Simulation summary

formula & symmetry & theory & remark & top zone-centre optical mode [cm^-1] & experimental value \\
\hline
BN₂Na₃ & I4/mmm & r²SCAN & without LO-TO splitting & 1705 & - \\
Cd₃Cl₂O₈Te₃ & P2₁2₁2 & r²SCAN+D4 & without LO-TO splitting & 729 & - \\
HgS₃Zn₂ & Cc & r²SCAN+rVV10 & without LO-TO splitting & 334 & - \\
CCaN₂ & R3̄m & r²SCAN & without LO-TO splitting & 2070 & highest zone-centre phonon = 2031 cm⁻¹ (powder, IR absorption) \\
K₂NiSe₂ & Immm & r²SCAN+rVV10 & without LO-TO splitting & 280 & - \\
BaPtS2 & P4/mbm & r²SCAN+rVV10 & without LO-TO splitting & 344 & - \\
pyrochlore O₇Sc₂Si₂ & Fd3̄m & r²SCAN & without LO-TO splitting & 879 & - \\
SiO2 & P21 & r²SCAN+rVV10 & without LO-TO splitting & 1203 & SiO2 (rutile (stishovite), P42/mnm): highest zone-centre phonon = 967 cm⁻¹ (Raman scattering) \\
AlCl₃ & C2/m & r²SCAN+rVV10 & without LO-TO splitting & 448 & - \\
ClISn & P2₁/c & r²SCAN+rVV10 & without LO-TO splitting & 245 & - \\
Bi₃LaS₆ & P2₁/c & r²SCAN+rVV10 & without LO-TO splitting & 305 & - \\
F₈ISc₃ & Amm2 & r²SCAN & without LO-TO splitting & 597 & - \\